{"formula": "LaLu5N6", "sg": "C2/m", "xc": "HSE", "remark": "doubtful", "computed smallest direct gap [eV]": 1.378}
{"formula": "gamma-TaNO", "case": "[100]–[010] shear strain: +0.75%", "lab value": "unstrained TaNO (C2/m): smallest direct gap = 2.59 eV (powder, optical)", "xc": "HSE", "remark": "doubtful: the k-points may have missed a band edge, or a crossing of bands", "computed smallest direct gap [eV]": 3.599}
{"formula": "CdMgSe2", "sg": "P3m1", "case": "+2.4% shear strain between [11-20] and [1-100]", "xc": "HSE06@PBE", "computed smallest direct gap [eV]": 2.037}
{"formula": "RbTaP2O8", "sg": "C2/m", "xc": "HSE", "computed smallest direct gap [eV]": 5.119}
{"formula": "ordered Si0.5Ge0.5O2", "sg": "I-4", "xc": "GLLB-SC", "computed smallest direct gap [eV]": 8.559}
{"formula": "C9H9NO2", "sg": "P-1", "case": "-2.4% biaxial strain in the (001) plane", "xc": "r2SCAN+D3(BJ)", "computed smallest direct gap [eV]": 3.163}
{"formula": "Mg2LuSbO6", "sg": "C2/m", "xc": "mBJ", "computed smallest direct gap [eV]": 4.471}
{"formula": "SiCl2F3I", "sg": "Cmce", "case": "under 0.5 GPa pressure", "xc": "r2SCANh", "computed smallest direct gap [eV]": 3.224}
{"formula": "chalcopyrite CuBSe2", "case": "-4.5% (001) biaxial strain", "xc": "GGA-PBEsol", "computed smallest direct gap [eV]": 1.818}
{"formula": "CuGa4AlTe8", "sg": "P-42m", "case": "ε = +3% along [001], all other strain components zero", "xc": "HSE", "computed smallest direct gap [eV]": 1.045, "median energy of the optical transitions [eV]": 4.753}
{"formula": "alpha-carbon monoxide", "case": "-1.2% uniaxial deformation along [001]", "xc": "r2SCAN+D3(BJ)", "remark": "doubtful: the cells may differ in a second way, such as a distortion that only some of them made, so their differences needn't come from the stated change", "computed smallest direct gap [eV]": 6.399}
{"formula": "zinc tantalate", "sg": "P42/mnm", "case": "+1.5% (100) biaxial strain", "lab value": "unstrained ZnTa2O6 (Pbcn): band gap = 4.36 eV", "xc": "TPSS", "computed smallest direct gap [eV]": 2.914}
{"formula": "CH4N2Se", "sg": "P4/nmm", "case": "under 2 GPa pressure", "xc": "HSE06+D3", "computed smallest direct gap [eV]": 4.778, "hole mass (harmonic mean over directions) [m_e]": 1.561}
{"formula": "silicon", "sg": "C2/m", "lab value": "Si (Fd-3m): smallest direct gap = 3.37 eV (0 K, at Gamma point)", "xc": "GLLB-SC", "computed smallest direct gap [eV]": 0.877}
{"formula": "Na4SeO5", "sg": "I4", "xc": "GGA-PBEsol", "computed smallest direct gap [eV]": 1.699}
{"formula": "antifluorite Li2S", "sg": "Fm-3m", "xc": "HSE06@PBE", "computed smallest direct gap [eV]": 5.407}